Experiment gives Fe2O3 (corundum-type alpha, R-3c) a highest zone-centre phonon of 614 cm⁻¹ (powder, Raman).
Task: estimate the harmonic phonons (r²SCAN+U, with PBEsol+U's Born charges) result for Fe2O3 (C2/c) (element: Fe).
Answer: lowest ω_opt(Γ) (r2SCAN+U, < 0 if imaginary) 100 cm-1, max. phonon frequency at q = 0 (r2SCAN+U, without NAC) 721 cm-1, lowest phonon frequency at cell-doubling wave vectors (r2SCAN+U, negative if imaginary) 72 cm-1, r2SCAN+U most negative phonon frequency (0 if no imaginary modes) 0 cm-1, highest r2SCAN+U phonon frequency 754 cm-1 and ⟨ωph⟩ (r2SCAN+U) 366 cm-1

Q: What does harmonic phonons (r²SCAN+U, with PBEsol+U's Born charges) give for Na2UF6 (P-3)?
A: The lowest ω_opt(Γ) (r2SCAN+U, < 0 if imaginary) is 47 cm-1, the ⟨ωph⟩ (r2SCAN+U) is 231 cm-1, the E_ZPE (r²SCAN+U) is 43.1 meV atom⁻¹ and the highest r2SCAN+U phonon frequency is 511 cm-1.